{"compound": "MnAu5Sb", "space_group": "P4/mmm, tetragonal", "method": "DFT-PBEsol", "mean atomic volume [A^3/atom]": 18.8}
{"compound": "BiSeI", "space_group": "P2_1/m, monoclinic", "system": "+0.5% (100) biaxial strain", "method": "rev-vdW-DF2", "mean atomic volume [A^3/atom]": 35.8, "measured": "unstrained BiSeI (Pnma): volume 32.34 Å³/atom (293 K, diffraction)"}
{"compound": "CdSnSeTe", "space_group": "I-4m2, tetragonal", "method": "DFT-PBEsol", "mean atomic volume [A^3/atom]": 26.6}
{"compound": "ilmenite-type ZnSiO3", "method": "DFT-HSE06", "mean atomic volume [A^3/atom]": 9.0, "measured": "ZnSiO3 (C2/c): volume 11.05 Å³/atom (diffraction)"}